DFT results

ordered In0.5Ga0.5N (R3m), +3% uniaxial strain parallel to [0001]; PBEsol; elastic constant C44: 57.69 GPa; ΔE vs. the undeformed cell: 9.769 meV per atom; uniaxial normal stress (compression negative): 8.174 GPa; ν_VRH: 0.287; vL (polycrystal): 6.036 km s⁻¹; isotropic aggregate VS: 3.301 km s⁻¹
WMo5Pt2 (P-4m2); PET-OMat-S (machine-learned potential); elastic constant C44: 54.73 GPa; ν_VRH: 0.362; vL (polycrystal): 5.046 km s⁻¹; isotropic aggregate VS: 2.345 km s⁻¹; elastic Debye temperature θD: 313.9 K
TaIrCo2 (P4/mmm); SevenNet-l3i5 (machine-learned potential); elastic constant C44: 89.12 GPa; ν_VRH: 0.368; vL (polycrystal): 4.641 km s⁻¹; isotropic aggregate VS: 2.118 km s⁻¹; elastic Debye temperature θD: 300.3 K
luzonite (Cu3AsS4); PBEsol; elastic constant C44: 46.57 GPa; ν_VRH: 0.325; vL (polycrystal): 5.308 km s⁻¹; isotropic aggregate VS: 2.702 km s⁻¹; elastic Debye temperature θD: 345.4 K [experimental value: Cu3AsS4 (phase not stated): longitudinal speed of sound = 5.5 km/s (298 K, ultrasound), transverse speed of sound = 3.3 km/s (298 K, ultrasound)]
SrGaSiH (P3m1), ε_biax = +3.6% in the (0001) plane; PBEsol; elastic constant C44: 41.79 GPa; ΔE vs. the undeformed cell: 22.62 meV per atom; mean in-plane stress σ∥ (positive = tensile): 5.264 GPa; ν_VRH: 0.143; vL (polycrystal): 4.827 km s⁻¹; isotropic aggregate VS: 3.116 km s⁻¹
B2 LaCd; PBEsol; elastic constant C44: 36.50 GPa; ν_VRH: 0.336
shandite-type Ni3Pb2Se2 (R-3m); PET-OMAD-S (machine-learned potential); elastic constant C44: 33.55 GPa; ν_VRH: 0.327; vL (polycrystal): 3.122 km s⁻¹; isotropic aggregate VS: 1.584 km s⁻¹; elastic Debye temperature θD: 200.9 K
CaNi2P2 (I4/mmm); PET-OMAD-S (machine-learned potential); elastic constant C44: 89.11 GPa; ν_VRH: 0.248; vL (polycrystal): 6.516 km s⁻¹; isotropic aggregate VS: 3.772 km s⁻¹; elastic Debye temperature θD: 519.3 K
Na (Im-3m); PBEsol; elastic constant C44: 6.27 GPa; ν_VRH: 0.342 [experimental value: C44 = 4.2 GPa (300 K), Poisson's ratio = 0.32 (polycrystal)]
Al3P2Sb (P3m1); PBEsol; elastic constant C44: 32.34 GPa; ν_VRH: 0.278; empirical Vickers hardness estimate: 5.617 GPa; vL (polycrystal): 6.182 km s⁻¹; isotropic aggregate VS: 3.429 km s⁻¹; elastic Debye temperature θD: 399.0 K
Al2GaP2As (I-4m2); PET-OMAD-S (machine-learned potential); elastic constant C44: 52.49 GPa; ν_VRH: 0.274; empirical Vickers hardness estimate: 6.125 GPa; vL (polycrystal): 6.178 km s⁻¹; isotropic aggregate VS: 3.447 km s⁻¹; elastic Debye temperature θD: 413.4 K
AlAs (aluminum arsenide); PBEsol; elastic constant C44: 51.68 GPa; ν_VRH: 0.267; empirical Vickers hardness estimate: 5.995 GPa; vL (polycrystal): 5.807 km s⁻¹; isotropic aggregate VS: 3.273 km s⁻¹; elastic Debye temperature θD: 382.1 K [experimental value: C44 = 59.9 GPa (zinc blende, 77 K), Poisson's ratio = 0.3 (zincblende), Knoop hardness = 5 GPa, longitudinal speed of sound = 5.7 km/s (approximate, derived from GaAs/AlAs superlattice line frequencies with elastic model, along growth axis, Raman folded acoustic phonons), Debye temperature = 416 K (single crystal)]
chalcopyrite zinc tin phosphide; PET-OMAD-S (machine-learned potential); elastic constant C44: 48.07 GPa; ν_VRH: 0.281; vL (polycrystal): 5.073 km s⁻¹; isotropic aggregate VS: 2.800 km s⁻¹; elastic Debye temperature θD: 330.1 K [experimental value: Debye temperature = 352 K (chalcopyrite)]
fluorite-type PtSn2 (Fm-3m); PBEsol; elastic constant C44: 23.80 GPa; ν_VRH: 0.384; vL (polycrystal): 3.667 km s⁻¹; isotropic aggregate VS: 1.593 km s⁻¹; elastic Debye temperature θD: 190.1 K
TaRuNiAl (P4mm); SevenNet-0 (machine-learned potential) (remark: doubtful: it relaxed to a cell whose proportions differ from the given one's by over 8%); elastic constant C44: 60.50 GPa; ν_VRH: 0.355; vL (polycrystal): 4.375 km s⁻¹; isotropic aggregate VS: 2.072 km s⁻¹; elastic Debye temperature θD: 285.6 K
fluorite-type CuAl2 (Fm-3m); PBEsol; elastic constant C44: 66.77 GPa; ν_VRH: 0.263; vL (polycrystal): 6.684 km s⁻¹; isotropic aggregate VS: 3.793 km s⁻¹; elastic Debye temperature θD: 502.5 K [experimental value: CuAl2 (I4/mcm): Poisson's ratio = 0.34 (4.2 K, ultrasonic pulse-echo), Debye temperature = 402 K (single crystal, from elastic constants, pulse-echo-overlap elastic constants at 4.2 K)]
MgZnSn (F-43m); PBEsol; elastic constant C44: 27.93 GPa; ν_VRH: 0.303; vL (polycrystal): 4.064 km s⁻¹; isotropic aggregate VS: 2.160 km s⁻¹; elastic Debye temperature θD: 258.7 K
Li2PtIn (F-43m); PBEsol; elastic constant C44: 48.64 GPa; ν_VRH: 0.366
WMoRhAl5 (P4/mmm); PET-OMat-S (machine-learned potential); elastic constant C44: 69.67 GPa; ν_VRH: 0.315; vL (polycrystal): 5.847 km s⁻¹; isotropic aggregate VS: 3.041 km s⁻¹; elastic Debye temperature θD: 409.9 K
Cd3ZnS4 (P-4m2); PET-OMAD-S (machine-learned potential); elastic constant C44: 28.01 GPa; ν_VRH: 0.358; vL (polycrystal): 4.368 km s⁻¹; isotropic aggregate VS: 2.052 km s⁻¹; elastic Debye temperature θD: 240.9 K
SnSi5 (I-4m2); GFN1-xTB (tight binding); elastic constant C44: 41.90 GPa; ν_VRH: 0.306; empirical Vickers hardness estimate: 5.448 GPa; vL (polycrystal): 6.490 km s⁻¹; isotropic aggregate VS: 3.431 km s⁻¹; elastic Debye temperature θD: 399.2 K
TiCoBi (F-43m); LDA; elastic constant C44: 45.95 GPa; ν_VRH: 0.323; vL (polycrystal): 4.720 km s⁻¹; isotropic aggregate VS: 2.413 km s⁻¹; elastic Debye temperature θD: 312.0 K
CaGaO (P4/nmm); SevenNet-l3i5 (machine-learned potential); elastic constant C44: 23.40 GPa; ν_VRH: 0.335; vL (polycrystal): 5.234 km s⁻¹; isotropic aggregate VS: 2.605 km s⁻¹; elastic Debye temperature θD: 344.1 K
delafossite ScCuO2 (R-3m); PET-OMAD-S (machine-learned potential); elastic constant C44: 7.50 GPa; ν_VRH: 0.394; vL (polycrystal): 6.329 km s⁻¹; isotropic aggregate VS: 2.645 km s⁻¹; elastic Debye temperature θD: 383.2 K
IrCu (P4/mmm); PET-OMAD-S (machine-learned potential); elastic constant C44: 99.84 GPa; ν_VRH: 0.343; vL (polycrystal): 4.562 km s⁻¹; isotropic aggregate VS: 2.229 km s⁻¹; elastic Debye temperature θD: 318.3 K
TiVGe2 (P4/mmm); MACE-MPA-0 (machine-learned potential); elastic constant C44: 20.33 GPa; ν_VRH: 0.335
Ga3As2Sb (I-4m2); PET-OMAD-S (machine-learned potential); elastic constant C44: 44.22 GPa; ν_VRH: 0.253; empirical Vickers hardness estimate: 5.097 GPa; vL (polycrystal): 4.340 km s⁻¹; isotropic aggregate VS: 2.497 km s⁻¹; elastic Debye temperature θD: 283.9 K
MoVC2 (R3m); PET-MAD-S 1.6 (machine-learned potential); elastic constant C44: 46.29 GPa; ν_VRH: 0.397; vL (polycrystal): 6.859 km s⁻¹; isotropic aggregate VS: 2.841 km s⁻¹; elastic Debye temperature θD: 416.4 K
Ga2AlN3 (P3m1); PET-OMAD-S (machine-learned potential); elastic constant C44: 89.53 GPa; ν_VRH: 0.264; empirical Vickers hardness estimate: 15.70 GPa; vL (polycrystal): 7.892 km s⁻¹; isotropic aggregate VS: 4.470 km s⁻¹; elastic Debye temperature θD: 663.7 K
K (Fm-3m); r2SCAN; elastic constant C44: 2.64 GPa; Drude ħω_p (rms average over x, y and z): 4.242 eV; ⟨ρλ⟩ (orientational average): 22.96 10⁻¹⁶ Ω m²; ν_VRH: 0.348 [experimental value: K (Im-3m): plasma energy = 3.94 eV (from optical plasma edge, core polarisation neglected); K (bcc, Im-3m): Poisson's ratio = 0.35]
CdZn2SeTe2 (I-4m2); Stillinger-Weber (force field); elastic constant C44: 30.94 GPa; ν_VRH: 0.313; vL (polycrystal): 3.928 km s⁻¹; isotropic aggregate VS: 2.049 km s⁻¹; elastic Debye temperature θD: 224.4 K
TaRuGe (P4/nmm); PET-MAD-S 1.6 (machine-learned potential); elastic constant C44: 91.12 GPa; ν_VRH: 0.273; vL (polycrystal): 5.003 km s⁻¹; isotropic aggregate VS: 2.797 km s⁻¹; elastic Debye temperature θD: 367.7 K